| Formula | Space group | System | Functional | Remark | Result | lab value |
|---|---|---|---|---|---|---|
| scandium hafnium nitride (Sc3Hf2N4) | No. 12 | F(N) (next to 3 Hf and 3 Sc), 1 out of 12 | r2SCAN | - | DOS within ~0.4 eV of EF 0.328 states/eV per atom | - |
| Mg6In8Ga intermetallic | No. 148 | - | PBEsol | without LO-TO splitting | highest optical phonon frequency at Γ 245 1/cm | - |
| manganese iron boride (MnFeB3) | No. 63 | (001) facet, 10.3 Å thick film | HSE06 | - | DOS within ~0.2 eV of EF 0.200 states/eV per atom; spin polarisation near the Fermi level 11.09 %; maximum local spin moment 3.400 Bohr magnetons | - |
| rocksalt TaC | - | Re(Ta), 1 out of 16 | r2SCAN | - | lattice constant a 4.453 Å; average distance from the impurity site to the 6 nearest atoms 2.226 Å; lattice volume change on a per-atom basis -0.619 % | - |
| ScZr2Zn3 | P4/mmm | (110) surface, 9.3 Å film | HSE06 | - | calculated band-gap energy 0.0 eV | - |
| ordered Nb0.75Ta0.25W1.5Mo0.5 | No. 71 | - | HSE06 | - | V/N 16 Å^3/atom | - |
| CrPt2Al4 intermetallic | No. 12 | Ga(Al) (11-fold site), 1 out of 24 | HSE06 | - | DOS within ~0.4 eV of EF 0.154 states/eV per atom; total spin moment per cell 0.015 Bohr magnetons; maximum local spin moment 3.564 Bohr magnetons | - |
| zirconium tungsten molybdenum nitride (ZrWMoN2) | No. 9 | (010) facet, 7.8 Å thick film | r2SCAN | - | electron work function 3.3 eV | - |
| NbPt8 intermetallic | No. 139 | (001) facet, 5.9 Å thick film | HSE06 | doubtful: it includes the strain energy of another functional's geometry | surface formation energy 2.3 J/m2 | - |
| Ge4Si3 | No. 119 | neutral V(Ge) (site 5 of 5), 70-atom simulation cell | HSE06 | - | calculated HOMO-LUMO gap 0.109 eV | - |
| perovskite NaCoF3 | - | (100) facet, 11.2 Å thick film | PBEsol | not the ground state | surface formation energy 0.5 J/m2 | - |
| LuVO4 | C2/c | Ru substituting for Lu, 1 in 4 | DSH | - | calculated maximum gap around the Fermi energy 3.716 eV; calculated HOMO-LUMO gap 3.716 eV; total spin moment per cell 1 Bohr magnetons; maximum local spin moment 0.726 Bohr magnetons | undoped LuVO4 (I41/amd): band gap 3.87 eV (luminescence excitation spectra) |
| TiS2 | C2/m | sheet, 1 layer | LDA | - | electron work function 6.0 eV | - |
| molybdenum chromium nitride (Mo3Cr2N5) | No. 187 | neutral C(i), 40-atom simulation cell | r2SCAN | - | DOS within ~0.4 eV of EF 0.625 states/eV per atom | - |
| hafnium cobalt germanide (HfCo4Ge6) | No. 121 | Sb(Ge) (site 1 of 2), 1 out of 18 | GAM | doubtful: it includes the strain energy of another functional's geometry | substitution energy E_sub 1.1 eV | - |
| Ti6CN2 | No. 136 | (001) facet, 9.1 Å thick film | PBEsol | - | electron work function 3.1 eV | - |
| Pd6SiSb2 | No. 189 | - | HSE06 | - | DOS within ~0.2 eV of EF 0.347 states/eV per atom | - |
| titanium aluminum carbide (Ti2AlC) | No. 160 | neutral Al(Ti) (site 1 of 2), 64-site supercell, all Δμ = 0 relative to the elemental phases | HSE06 | doubtful: it includes the strain energy of another functional's geometry | ΔEf 2.0 eV | - |
| In2Al4P5Sb | No. 156 | neutral Al(i), 36-atom simulation cell | BLYP | doubtful | total spin moment per cell 0.002 Bohr magnetons; maximum local spin moment 0.000 Bohr magnetons | - |
| Ag2MnAlS4 | C2 | - | optPBE-vdW | - | DOS within ~0.4 eV of EF 0.343 states/eV per atom; spin polarisation near the Fermi level 94.36 %; maximum local spin moment 3.804 Bohr magnetons | - |
| manganese iron nickel arsenide (Mn8Fe3NiAs4) | No. 215 | - | PET-OMat-S (machine-learned potential) | - | B0 168 GPa | - |
| K2CN2 | No. 12 | - | r2SCAN+D3(BJ) | - | V/N 18 Å^3/atom | - |
| Au5In intermetallic | No. 123 | Zn(Au) (next to 9 Au and 1 In), 1 out of 20 | mBEEF | doubtful: it includes the strain energy of another functional's geometry | substitution energy E_sub -0.3 eV | - |
| Mg4ZnSn3 intermetallic | No. 123 | (110) facet, 6.8 Å thick film | r2SCAN+D3(BJ)-ATM | - | electron work function 3.9 eV | - |